DFT results

We ran r²SCAN+D3(BJ)-ATM on a Cl-on-O substitution (site 1 of 7) in TaY3O7 (space group P-1) (1 in 28) (remark: doubtful: it includes the strain energy of another functional's geometry) and found that its substitution energy E_sub is 3.6 eV.

We ran r2SCAN on a Pb-on-Ru substitution in WC-type RuB (1 in 18) and found that its substitution energy E_sub is 6.2 eV.

We ran PBEsol on Ga substituting for Si (site 2 of 2) in Sn3Si3N8 (space group C2) (1 in 6) and found that its net spin magnetic moment per cell is 0.999 μ_B and its maximum atom-resolved spin moment is 0.117 μ_B.

We ran HSE06 on an Al-on-Ga substitution in SnGa2MgAs4 (space group I-42m) (1 in 8) and found that its calculated largest energy gap near the Fermi level is 1.225 eV and its calculated HOMO-LUMO gap is 1.225 eV.

When a Si-on-Al substitution in AlZn2Au2 (space group P2/c) (1 in 6) is calculated with HISS, the electronic density of states near the Fermi level (within about 0.4 eV) is 0.237 states/eV per atom.

When a Sb-on-Sn substitution in SnIrRuMg (space group F-43m) (12.5% Sb) is calculated with r2SCAN, the length of lattice vector a is 6.288 Å, the average distance from the dopant site to its 8 nearest neighbors is 2.697 Å and the atomic volume change ΔΩ/Ω_0 is -0.176 %.

When Zr3NbC2N2 (space group R-3m) is calculated with MACE-MPA-0 (machine-learned potential), the incompressibility is 274 GPa.

We ran HSE06 on the (001) surface of Ti3Rh (space group Cmcm) (8.8 Å film) and found that its calculated band-gap energy is 0.0 eV.

When the (110) surface plane of Cu2NiMo (space group P4mm) (5.5 Å film) is calculated with HSE06 (remark: doubtful: it includes the strain energy of another functional's geometry), the surface energy per unit area is 2.2 J/m².

When V2Ti3ZrSi6 (space group Pm) is calculated with r²SCAN+SOC, the electronic density of states near the Fermi level (within about 0.4 eV) is 0.609 states/eV per atom.

We ran HSEsol on the (110) surface plane of ZnRh5Fe4 (space group P4/mmm) (4.2 Å film) and found that its electronic density of states near the Fermi level (within about 0.2 eV) is 0.338 states/eV per atom, its spin polarisation of the electronic states near the Fermi level is -24.65 % and its maximum atom-resolved spin moment is 3.677 μ_B.

When a Ta-on-Hf substitution (9-fold site) in Ga3CuHf3 (space group C2/m) (1 in 18) is calculated with BEEF-vdW (remark: doubtful: it includes the strain energy of another functional's geometry), the substitution energy E_sub is 0.9 eV.

We ran HSE06 on CoRhMnSi (space group F-43m) (remark: doubtful: it includes the strain energy of another functional's geometry) and found that its formation energy is -0.7 eV per atom.

When a Cd-on-Ga substitution (9-fold site) in Ga4Au6Sr (space group P-6m2) (1 in 12) is calculated with r2SCAN, the length of lattice vector a is 7.467 Å, the c is 4.362 Å, the average distance from the dopant site to its 9 nearest neighbors is 2.871 Å and the atomic volume change ΔΩ/Ω_0 is 1.451 %.

When Rh3V (space group P63/mmc) is calculated with r²SCAN+rVV10, the atomic volume is 13 Å³/atom. Experimentally, Rh3V (Pm-3m) has a volume of 13.55 Å³/atom (diffraction).

We ran HSE06 on TiPtNi3Si3 (space group Cmm2) and found that its calculated band-gap energy is 0.0 eV.

When the (010) surface plane of SnGeBi2Se5 (space group Cm) (8.7 Å film) is calculated with SCAN+rVV10, the EA is 4.5 eV.

When the (0001) surface of Au (space group R-3m) (7.1 Å film) is calculated with r2SCAN, the avg. NN distance r_NN is 2.890 Å, the z_max − z_min of the slab's atomic positions is 4.844 Å and the shortest interatomic distance is 2.890 Å.

We ran r2SCAN on K2SiH6 (space group P-3m1) and found that its formation energy is -0.2 eV per atom.

When the (100) surface plane of EuLiO2 (space group Pnma) (5.6 Å film) is calculated with PBEsol, the avg. NN distance r_NN is 1.856 Å, the z_max − z_min of the slab's atomic positions is 4.341 Å and the shortest interatomic distance is 1.720 Å.

We ran SevenNet-0 (machine-learned potential) on a Sb-on-Te substitution in Mo2WS5Te (space group P3m1) (1 in 7) (remark: doubtful: it includes the strain energy of another functional's geometry) and found that its substitution energy E_sub is 0.0 eV.

When Al2CoIr (space group P4/mmm) is calculated with PBEsol, the atomic volume is 12 Å³/atom.

When a neutral Au vacancy (site 1 of 7) in Pd3Au13 (space group Amm2) (32-atom cell, Pd-rich) is calculated with PET-MAD-S 1.6 (machine-learned potential), the defect formation energy is 0.7 eV.

When Nb2CSi (space group P63/mmc) is calculated with PET-OMAD-S (machine-learned potential), the atomic volume is 14 Å³/atom.

We ran HSEsol on Pt3Si (space group C2/m) and found that its electronic density of states near the Fermi level (within about 0.4 eV) is 0.196 states/eV per atom.

We ran PBEsol on HoRh2B2C (space group I4/mmm) (remark: not the ground state) and found that its formation energy is -0.6 eV per atom.

We ran optPBE-vdW on a Pb-on-Al substitution (site 6 of 6) in Al6Ga2N7P (space group P3m1) (1 in 18) and found that its electronic density of states near the Fermi level (within about 0.4 eV) is 0.059 states/eV per atom.

When a P-on-In substitution in corundum-type In2O3 (space group R-3c) (1 in 16) is calculated with PBEsol, the substitution energy E_sub is 1.6 eV.

We ran PET-OMat-S (machine-learned potential) on a neutral Ti-on-Pd antisite (12-fold site) in TiPd5Si (space group P4/mmm) (28-atom cell, from the pure elements) and found that its defect formation energy is 1.1 eV.

We ran MACE-MPA-0 (machine-learned potential) on BiSc2O2 (space group I4/mmm) and found that its G_Hill is 27.10 GPa, its Hill Young's modulus E_H is 72.35 GPa, its elastic tensor component C11 is 138.4 GPa, its elastic tensor component C12 is 72.27 GPa, its elastic tensor component C13 is 31.35 GPa and its elastic tensor component C33 is 121.4 GPa.

We ran LDA on PdRb2O2 (space group Immm) and found that its hole conductivity effective mass (directional harmonic mean) is 1.594 m_e.

When a Mn-on-Ni substitution (4-fold site) in Ni3RuY2Si4 (space group P-4m2) (1 in 12) is calculated with BEEF-vdW, the electronic density of states near the Fermi level (within about 0.4 eV) is 0.434 states/eV per atom, the spin polarisation of the electronic states near the Fermi level is -4.19 %, the net spin magnetic moment per cell is 2.347 μ_B and the maximum atom-resolved spin moment is 2.477 μ_B.